Calculated properties

r2SCAN+rVV10 gives RaCd₂As₂ (Pnma) a formation enthalpy of -0.74 eV atom⁻¹.
HSE06 gives NaTl₂LuF₆ (I4/m) a calculated Eg^dir of 5.65 eV, a calculated E_gap with SO coupling of 5.44 eV, a ρ_calc of 6.85 g/cm3 and an energy relative to competing phases of -7 meV/atom.
r²SCAN predicts that MgZnTe₂ (I4̄2d) has an electronic contribution to the dielectric constant from r2SCAN of 6.21.
r²SCAN gives EuAuSi (I41md) a formation enthalpy of -0.77 eV atom⁻¹.
PBE predicts that EuTmCuTe₃ (Cmcm) has a ρ_calc of 7.36 g/cm3 and an energy relative to competing phases of -5 meV/atom.
G₀W₀@r2SCAN predicts that PdPt₂I₆ (P1̄) (start: r²SCAN) has a minimum direct band gap Eg (G0W0 on r2SCAN) of 1.55 eV and an energy of the minimum direct gap above Eg in r²SCAN-based G₀W₀ of 0.15 eV.
PBE gives Cs₂SnAs₂ (Ibam) a V/N of 41.7 Å³ per atom. Experimentally, it has a volume of 39.40 Å³/atom (diffraction).
r2SCAN+U predicts that MnFe₂V₃O₁₂ (Cc) has a net magnetic moment μ of 0.22 μB per atom.
r2SCAN+D4 predicts that P2Br4 (P-1) has a net magnetic moment μ of 0.00 μB per atom.
PBE gives epsilon-NbN (P63/mmc) a net magnetic moment μ of 0.00 μB per atom.
PBE gives Sc₂Ti₃B₄N₃ (P3̄m1) a net magnetic moment μ of 0.00 μB per atom.
r²SCAN predicts that NiPd₂Be₃ (P4/mmm) has a modulus of elasticity in shear of 93 GPa and a tensile modulus of 240 GPa.